Formula; Symmetry; System; experiment; Theory; Atomic volume [Å3/atom]
NiAs-type MoN; P6_3/mmc, hexagonal; (11-20) in-plane biaxial strain of +1.5%; unstrained MoN (P63mc): volume = 10.01 Å³/atom (diffraction); r²SCAN; 10.2
TaIrAl2; I-4m2; -1.2% uniaxial strain along [110]; -; MACE-MPA-0 (machine-learned potential); 15.3
GeZr3O8; Pmm2; -; GeZr3O8 (I-42m): volume = 10.91 Å³/atom (diffraction); DFT-LDA; 10.7
tetragonal HfSnS4; P-4m2, tetragonal; -; -; GGA-PBEsol; 20.8
rhombohedral CoNiSi4; R-3m, rhombohedral; -; -; GGA-PBEsol; 12.6
tetragonal BaCaTi2O6; P4/mmm, tetragonal; uniaxial strain ∥ [001]: -2%; -; GGA-PBE; 12.2
tetragonal ordered Ge0.125Si0.875; I-42m, tetragonal; (001) in-plane biaxial strain of -1.5%; -; GGA-PBE; 20.5
α-GeTe; -; -; GeTe (Fm-3m): volume = 26.81 Å³/atom (diffraction); rVV10; 29.4
BaSrZrTiO6; Pmm2; -; -; SevenNet-l3i5 (machine-learned potential); 14.1
Sn2CGe; Pm; at 12 GPa; -; MACE-MPA-0 (machine-learned potential); 17.3
monoclinic CuBiV2O7; C2, monoclinic; -; -; PET-OMAD-S (machine-learned potential); 13.3
orthorhombic ZrP2S6; Fdd2, orthorhombic; -; -; PET-MAD-S 1.6 (machine-learned potential); 28.0